DFT results

Ga6As3PN2 [P1]; DFT (PBEsol); volume 18 Å³/atom
monoclinic AlIn2GaAs3P [Cm]; DFT-LDA; volume 24 Å³/atom
orthorhombic FeCoPd2 [Pmmm]; PET-OMat-S (machine-learned potential); volume 14 Å³/atom
PdNiGe [Pmn21]; PET-OMat-S (machine-learned potential); volume 14 Å³/atom
trigonal Sn2GeSe6 [P-31m]; SevenNet-0+D3(BJ) (machine-learned potential); volume 25 Å³/atom
trigonal Ga3PAsSb [P3m1]; DFT (PBE); volume 25 Å³/atom
rhombohedral PbTiO3 [R3m]; DFT (PBE); volume 13 Å³/atom; vs measured: PbTiO3 (P4mm): volume = 12.66 Å³/atom (90 K, diffraction)
tetragonal SrCa2La [P4/mmm]; DFT (PBE); volume 42 Å³/atom
rhombohedral ScBi2AlO6 [R3]; MACE-MPA-0+D3(BJ) (machine-learned potential); volume 13 Å³/atom
orthorhombic ZrTi2N3 [Immm]; PET-MAD-S 1.6 (machine-learned potential); volume 10 Å³/atom
NiSb2Te4 [R-3m]; rev-vdW-DF2; volume 28 Å³/atom
monoclinic BiSbTe3 [C2/m]; MACE-MPA-0 (machine-learned potential); volume 36 Å³/atom
monoclinic SnBiSbTe4 [C2/m]; r2SCAN+rVV10; volume 33 Å³/atom
Fe4GeSi3 [R3]; DFT (PBE); volume 11 Å³/atom
trigonal InGaAs2 [P3m1]; DFT (PBE); volume 27 Å³/atom
tetragonal Hf5ZrSi2O16 [I-4m2]; DFT (PBEsol); volume 10 Å³/atom
orthorhombic Ti2HfCN2 [Immm]; DFT (r2SCAN); volume 11 Å³/atom
rhombohedral Pd2Cu3 [R-3m]; EAM (force field); volume 13 Å³/atom
monoclinic Bi8O8Te3Se [C2/m]; r2SCAN+D4; volume 20 Å³/atom
In2GaAlAsN3 [Pm]; MACE-MPA-0 (machine-learned potential); volume 16 Å³/atom
L12 ScPd3 [Pm-3m]; PET-OMat-S (machine-learned potential); volume 16 Å³/atom; vs measured: volume = 15.79 Å³/atom (diffraction)
trigonal InGa3Se2S2 [P3m1]; PET-OMat-S+D3(BJ) (machine-learned potential); volume 24 Å³/atom
cubic Sr [Im-3m]; DFT (r2SCAN); volume 56 Å³/atom; vs measured: Sr (Fm-3m): volume = 56.32 Å³/atom (diffraction)
tetragonal Zn2SiGeP4 [I-4]; DFT-LDA; volume 19 Å³/atom